Calculated properties

We ran an optimally tuned hybrid with spin-orbit coupling on PbGa2O5 (P21/c) and found that its calculated electronic band gap is 2.83 eV.
We ran HSE06 with independent particles on Mg2AsI6Br (P-1) (wavelength: 589) and found that its HSE06 absorption coefficient at 589 nm is 0 per μm, its ε_∞ (HSE06-IPA) is 4.80 and its HSE06 Abbe number is 8.6.
We ran DD-RSH-CAM with spin-orbit coupling on TaOBr3 (C2/m) and found that its calculated electronic band gap is 4.43 eV.
When SrCaSe2 (R-3m) is calculated with r2SCAN+rVV10, the volumetric mass density is 4.23 g/cm^3, the decomposition energy (negative if stable) is 10 meV per atom and the E_coh per atom is 4.74 eV/atom.
We ran Boltzmann equation in r2SCAN on La6AgIn3Se14 (P3) (temperature: 300) and found that its κ_l,avg (300 K, phonon BTE, r2SCAN) is 0.55 W/mK, its 300 K lattice thermal conductivity (LTC) in the lowest-κ direction from r2SCAN Boltzmann transport calculations is 0.51 W/mK, its lattice thermal conductivity anisotropy ratio κ_max/κ_min at room temperature (BTE, r2SCAN) is 1.19, its r2SCAN average phonon linewidth-to-frequency ratio at room temperature is 5.0 % and its r2SCAN coherence fraction κ_C/(κ_P + κ_C) at room temperature is 40 %.
When Na2PdH6 (Fm-3m) is calculated with r2SCAN+rVV10, the volumetric mass density is 2.81 g/cm^3, the decomposition energy (negative if stable) is -7 meV per atom and the E_coh per atom is 2.55 eV/atom.
We ran r2SCANh on OsSn2 (Cmce) and found that its volumetric mass density is 11.51 g/cm^3 and its decomposition energy (negative if stable) is 172 meV per atom.
When WMoTe4 (Pmma) (temperature: 600, bands: hse06, carriers: holes, doping: 19) is calculated with perturbation theory (r2SCAN), the high-frequency dielectric constant used as input to AMSET is 14.0.
When Mg3In2B2 (P-6m2) is calculated with r2SCAN, the E_f is -0.11 eV/atom.
When CsVO3 (Pbcm) is calculated with r2SCAN, the average volume per atom is 19.4 Å3/atom. As measured, CsVO3 (Pbcm) has a volume of 19.11 Å³/atom (diffraction).
We ran r2SCAN on Na5Tb4Si4O16F (I-4) and found that its incompressibility is 117 GPa.
We ran HSE06 on Zr2RhPtCuSn2 (R3m) and found that its calculated lowest direct bandgap is 0.92 eV.
When ZnPtO2 (C2/m) is calculated with HSE06, the E_f is -0.75 eV/atom.
We ran AMSET without the carriers' screening of phonons (r2SCAN's bands fitted to HSE06's, with spin-orbit coupling) on Pd3SnO8 (P2) and found that its fraction of electron scattering due to polar phonons in the pure crystal at 900 K is 84 %, its ratio of the maximum n-type power factor along the best axis to the worst-axis power factor at the same carrier concentration (AMSET, 900 K) is 2.1, its maximum n-type power factor along the best axis at 900 K (AMSET) is 27.3 μW/(cm K²), its electrical conductivity at an electron concentration of 10¹⁹ cm⁻³ and 900 K (AMSET) is 16 S/cm and its electron drift mobility μ computed using AMSET at a carrier density of 10¹⁹ cm⁻³ and 900 K is 10 cm²/Vs.
We ran Boltzmann equation in PET-MAD, on a structure that the potential relaxed and DFT didn't on K3Ag2GaSe4 (P21/c) (temperature: 300) and found that its relative coherence contribution to the lattice thermal conductivity at room temperature (BTE, machine-learned potential) is 50.37 %, its 4ph share of the total scattering rate of heat-carrying phonons at room temperature (phonon BTE with an ML potential) is 17.2 %, its κ-weighted median phonon MFP (MLIP, BTE, 300 K) is 7.3 nm, its BTE-calculated a-axis lattice thermal conductivity κ_L at room temperature using a machine learning potential (MLP) is 0.31 W/mK, its lattice thermal conductivity κ_b at room temperature from BTE calculations with an ML potential is 0.40 W/mK and its c-axis lattice thermal conductivity at room temperature from the Boltzmann transport equation with a machine-learned potential is 0.30 W/mK.
We ran r2SCAN with the gap of HSE06, with independent particles on AgNbO3 (Pbcm) and found that its highest principal refractive index n_max (633 nm) is 2.49.
We ran r2SCAN on a (103) slab of Fe2CoRh (P4/mmm) and found that its vacuum work function is 4.49 eV.
When V2WO8 (Pmmn) is calculated with r2SCAN+rVV10, the volumetric mass density is 4.90 g/cm^3, the decomposition energy (negative if stable) is 29 meV per atom and the E_coh per atom is 6.15 eV/atom.
We ran r2SCAN on HfZrOs2 (Fm-3m) and found that its rigidity modulus is 120 GPa and its Young's modulus E is 307 GPa.
We ran r2SCAN+U on SmCuO3 (Pnma) and found that its rigidity modulus is 61 GPa and its Young's modulus E is 159 GPa.
We ran r2SCAN on LaPt2Si2 (I4/mmm) and found that its E_f is -1.09 eV/atom.
When Na4TeBr2 (Cmmm) is calculated with r2SCAN, the average volume per atom is 35.7 Å3/atom.
We ran DD-r2SCANH on MgBeSiO4 (Pnma) and found that its calculated electronic band gap is 8.84 eV.
We ran r2SCAN+rVV10 on AgScS2 (Fd-3m) and found that its incompressibility is 85 GPa.